First-principles data

PBEsol run on Fe3MoSr4O12 in P4/mmm, no. 123 finished: lattice parameter a = 5.473 Å, c-axis lattice parameter = 7.681 Å, ρ_calc = 5.816 g/cm³, average nearest-neighbor distance = 2.062 Å
PBE+U run on Ba2CoB2O6 in C2/m finished: lattice parameter a = 9.605 Å, b lattice parameter = 5.275 Å, c-axis lattice parameter = 6.374 Å, interaxial angle β in the conventional cell = 117.5 °; vs measured: a = 11.978, b = 5.326, c = 10.322 Å (single crystal, 296 K, single-crystal X-ray diffraction, on the paper's own axes)
PBE run on Mn3CdTe4 in P-3m1, no. 164, no spin finished: lattice parameter a = 4.185 Å, c-axis lattice parameter = 10.85 Å, ρ_calc = 7.949 g/cm³, average nearest-neighbor distance = 2.599 Å
PBE+U run on Cu2Fe12Mn3Gd2 in R-3m, no. 166 finished: lattice parameter a = 8.440 Å, c-axis lattice parameter = 12.32 Å
PBE run on Nb2TaHfN4 in P2/m, no. 10, at 2.5 GPa finished: lattice parameter a = 5.430 Å, b lattice parameter = 3.141 Å, c-axis lattice parameter = 5.434 Å, ρ_calc = 11.43 g/cm³, average nearest-neighbor distance = 2.204 Å
r2SCAN run on Hf5N5O2 in C2/m, no. 12, -1% uniaxial strain along [010] finished: lattice parameter a = 10.37 Å, b lattice parameter = 3.021 Å, c-axis lattice parameter = 9.082 Å, ρ_calc = 12.05 g/cm³, average nearest-neighbor distance = 2.156 Å, smallest first-neighbour distance of hafnium = 2.104 Å
PBE run on C15 Rh2Ca, at 7.5 GPa finished: lattice parameter a = 7.430 Å, ρ_calc = 7.963 g/cm³, average nearest-neighbor distance = 2.778 Å, smallest first-neighbour distance of rhodium = 2.627 Å, longest Rh–X distance (X = first-shell neighbor) = 2.627 Å, (V − V_0)/V_0 = -5.189 %; vs measured: Rh2Ca (Fd-3m) at ambient pressure: a = 7.525 Å (experimental value quoted from Wood and Compton)
PBE run on Pt6GeSi2 in P-62m, no. 189 finished: lattice parameter a = 6.668 Å, c-axis lattice parameter = 3.566 Å, ρ_calc = 15.71 g/cm³, average nearest-neighbor distance = 2.457 Å, smallest first-neighbour distance of silicon = 2.383 Å, longest Si–X distance (X = first-shell neighbor) = 2.383 Å
PBEsol run on Sn2LaNaO6 in I-42m, no. 121 finished: lattice parameter a = 5.603 Å, c-axis lattice parameter = 8.202 Å, ρ_calc = 6.388 g/cm³, average nearest-neighbor distance = 2.144 Å
PBEsol run on Ir2RuSc3P3 in Amm2, no. 38, -1% biaxial strain in the (010) plane finished: lattice parameter a = 3.757 Å, b lattice parameter = 11.08 Å, c-axis lattice parameter = 6.291 Å, ρ_calc = 9.048 g/cm³, average nearest-neighbor distance = 2.494 Å, smallest first-neighbour distance of phosphorus = 2.389 Å
PBE run on NbTaLi2O6 in R-3, no. 148, -1.5% uniaxial strain along [1-100] finished: lattice parameter a = 5.154 Å, c-axis lattice parameter = 13.92 Å, ρ_calc = 5.921 g/cm³, average nearest-neighbor distance = 1.986 Å, smallest first-neighbour distance of oxygen = 1.981 Å, longest O–X distance (X = first-shell neighbor) = 2.001 Å
PBE run on SnGe3O8 in C2/m, +0.5% biaxial strain in the (001) plane finished: lattice parameter a = 9.146 Å, b lattice parameter = 6.033 Å, c-axis lattice parameter = 4.558 Å, ρ_calc = 6.135 g/cm³, average nearest-neighbor distance = 1.929 Å, smallest first-neighbour distance of oxygen = 1.901 Å